Calculated properties

Calculations on trigonal CdZnSSe [P3m1] (-0.8% biaxial strain in the (0001) plane) with HSE06 yield a computed minimum direct band gap of 2.180 eV, a strain energy of 1.074 meV atom⁻¹ and a mean biaxial stress (tension positive) of -0.891 GPa. As measured, Cd0.5Zn0.5S0.5Se0.5 (wurtzite, P63mc) has a band gap of 2.43 eV (film, 300 K, optical transmission).

Calculations on triclinic Au₂HPS₄ [P1] (+1% biaxial strain in the (001) plane) with vdW-DF-cx yield a computed minimum direct band gap of 2.228 eV.

Calculations on trigonal MgGa₂SnO₆ [P3̄m1] with DD-RSH-CAM+SOC yield a computed minimum direct band gap of 3.477 eV.

With HSE06, we obtain for orthorhombic Al₄P₃As [Amm2] (-1.5% biaxial strain in the (010) plane) a computed minimum direct band gap of 1.938 eV.

With HSE06, we obtain for HfZrPtSe6 [P3m1] (+0.5% biaxial strain in the (0001) plane) a computed minimum direct band gap of 1.369 eV.

Calculations on trigonal CdZn₄Te₅ [P3m1] (+1% biaxial strain in the (0001) plane) with DD-RSH-CAM yield a computed minimum direct band gap of 2.176 eV.

With HSE06+D3, we obtain for orthorhombic PSF₃ [Pmn2₁] a computed minimum direct band gap of 6.135 eV.

With HSE06, we obtain for Pd3MgO6 [Cmmm] a computed minimum direct band gap of 1.341 eV.